First-principles data

Formula	Space group	Case	observed	Method	Result
fluorite-type barium dibromide	-	-	BaBr2 (Pnma): volume = 33.90 Å³/atom (diffraction)	DFT-r2SCAN	V/N 38.4 Å3/atom
La2PdSi3 (lanthanum palladium silicide)	Pmm2	(001) in-plane biaxial strain of +1%	-	DFT-HSE06	D(E) averaged from about 0.2 eV below to about 0.2 eV above EF 0.269 states/eV per atom; E_strain 2.123 meV atom⁻¹; avg. in-plane stress (+ = tension) 1.613 GPa
ordered Ga0.25Al0.75Sb0.75As0.25	Pm	-	-	DFT (LDA)	V/N 26.7 Å3/atom
Mg2In2O5 (magnesium indium oxide)	R3m	ε_[0001] = +3%, uniaxial	-	PET-MAD-S 1.6 (machine-learned potential)	E_strain 6.287 meV atom⁻¹; tension-positive uniaxial stress 5.225 GPa